With r2SCAN+D3(BJ)-ATM, we obtain for MgSc2SiO6 [R3, No. 146] (remark: doubtful: it includes the strain energy of another functional's geometry) a formation energy per atom of -3.39 eV/atom. Calculations on zinc-blende InP [F-43m] (-1% biaxial strain in the (110) plane) with r2SCAN meta-GGA yield an average volume per atom of 25.4 A^3/atom. In the lab, unstrained InP (F-43m) shows a volume of 25.41 Å³/atom (diffraction). With r2SCAN meta-GGA, we obtain for Mg2Cd5STe6 [R3m, No. 160] (+2.4% (0001) biaxial strain) an elastic strain energy of 8.415 meV atom⁻¹ and an average in-plane stress (σxx + σyy)/2 (tensile > 0) of 1.650 GPa. Calculations on Ba2Zn3Sn intermetallic [Pmm2, No. 25] with PET-OMat-S (machine-learned potential) yield an incompressibility of 29 GPa. Calculations on YGaO3 [R32] with r2SCAN meta-GGA yield a computed band gap of 3.89 eV. Calculations on AlBN2 [P-4m2, No. 115] with r2SCAN meta-GGA yield a lowest zone-center optical phonon frequency (negative if imaginary) of 246.9 cm^-1, a Tr(κL)/3 at room temperature of 123.1 W/(m·K), a κL perpendicular to c at room temperature of 142.5 W/(m·K), a lattice contribution to the c-axis thermal conductivity at room temperature of 84.42 W/(m·K) and an isotropic average of the lattice thermal conductivity tensor at room temperature in the absence of isotopic disorder of 126.8 W/(m·K). Calculations on Rh2NiZn4 intermetallic [I4/mmm, No. 139] with HSE06 hybrid DFT yield a formation energy per atom of -0.45 eV/atom. With optB88-vdW, we obtain for Rb2SeBr4I2 [C2/m, No. 12] (remark: without LO-TO splitting) a highest phonon wavenumber at q = 0 (without LO–TO splitting) of 204 cm^-1. Calculations on rock-salt calcia (-0.8% (111) biaxial strain) with r2SCAN meta-GGA yield a static k value of 13.6. Experiment gives unstrained CaO (Fm-3m) a static permittivity of 11.1 (infrared dielectric response). With LDA (VWN), we obtain for Fe2Pd3Zn intermetallic [P4/mmm, No. 123] a magnetic moment of 1.10 μB per atom. With GGA-PBEsol, we obtain for lanthanum aluminum silicide (La2AlSi) [Amm2, No. 38] an average volume per atom of 26.3 A^3/atom. With rVV10, we obtain for IrClBr3 [Cc, No. 9] a near-Fermi-level density of states (DOS, window half-width ≈ 0.2 eV) of 1.043 states/eV per atom, a spin polarisation near the Fermi level of -12.86 % and a largest atomic spin magnetic moment of 0.219 μB. With HSE06 hybrid DFT, we obtain for Zn2Ni3In intermetallic [R-3m, No. 166] (remark: doubtful: it includes the strain energy of another functional's geometry) a formation energy per atom of 0.06 eV/atom. Calculations on MgPd5 intermetallic [Cmmm, No. 65] (+2.4% (001) biaxial strain, out-of-plane dimension fixed) with HSE06 hybrid DFT yield a computed band gap of 0.00 eV. With HISS, we obtain for Yb3LuCo8 [P-4m2] a computed band gap of 0.00 eV. With PET-OMAD-S (machine-learned potential), we obtain for RuCuGa2 intermetallic [P4/mmm, No. 123] a C11 of 238.7 GPa, a C12 of 87.06 GPa, a C13 of 143.1 GPa, a C33 of 220.9 GPa and a C44 of 91.63 GPa. With PET-OMat-S (machine-learned potential), we obtain for Zr6CN5 [P-3m1] a Hill-averaged shear modulus GH of 135.0 GPa, an isotropic Young's modulus in the Voigt–Reuss–Hill (VRH) scheme of 339.4 GPa, a C11 of 406.9 GPa, a C12 of 136.3 GPa, a C13 of 156.8 GPa and a C33 of 380.3 GPa. Calculations on wolframite-type NiMoO4 [P2/c] (+2% biaxial strain in the (010) plane, other dimensions held) with optB88-vdW (remark: not the ground state) yield a largest atomic spin magnetic moment of 1.538 μB. As measured, unstrained NiMoO4 (C2/m) has an ordered moment of 1.45 μB (for Ni, 1.5 K, neutron powder diffraction). Calculations on CaLa2Cd3 intermetallic [P4/mmm, No. 123] with HSE06 hybrid DFT yield a formation energy per atom of -0.37 eV/atom. Calculations on In2Al4N3As3 [P3m1] with r2SCAN+D3(BJ) yield a formation energy per atom of -0.51 eV/atom. With GGA-PBEsol, we obtain for cadmium aluminum bismuth oxide (Cd2AlBiO6) [R3, No. 146] a lowest zone-center optical phonon frequency (negative if imaginary) of 87.18 cm^-1. Calculations on LaScMo10 intermetallic [I4/mmm, No. 139] with HSE03 yield an average volume per atom of 16.8 A^3/atom. With optB86b-vdW+U+SOC, we obtain for YCu2Al3 intermetallic [P6/mmm, No. 191] a computed band gap of 0.00 eV. With optB88-vdW, we obtain for 1T-TaS2 [P-3m1] a lowest zone-center optical phonon frequency (negative if imaginary) of 211.7 cm^-1.